- K2MgH4 (I4/mmm, no. 139), under biaxial strain of +3.6% in the (001) plane: PBE0@PBE theoretical band gap Eg 5.1 eV
- HfTa3C2As2 (P3m1, no. 156): r²SCAN+rVV10 theoretical band gap Eg 0.0 eV
- K2NiF4-type Sr2TiO4: WC theoretical band gap Eg 2.0 eV; vs measured: band gap = 3.25 eV (powder, photoelectrochemical photocurrent spectrum)
- Hf2TiNiSi4 (Pm), +3.6% shear strain between [100] and [010]: r2SCAN theoretical band gap Eg 0.0 eV
- YInGa2N4 (Pmmm), at 15 GPa: PW91 theoretical band gap Eg 0.0 eV
- H2SeO3 (P1, no. 1): PBEsol+D3(BJ) theoretical band gap Eg 4.4 eV
- ordered TiSi0.875Ge0.125 (P2/m, no. 10), +1.2% uniaxial deformation along [100]: vdW-DF-C09 theoretical band gap Eg 0.0 eV
- ordered Hf0.5Ti0.5Si (Pmc21, no. 26), -2.4% uniaxial deformation along [100]: optB88-vdW theoretical band gap Eg 0.0 eV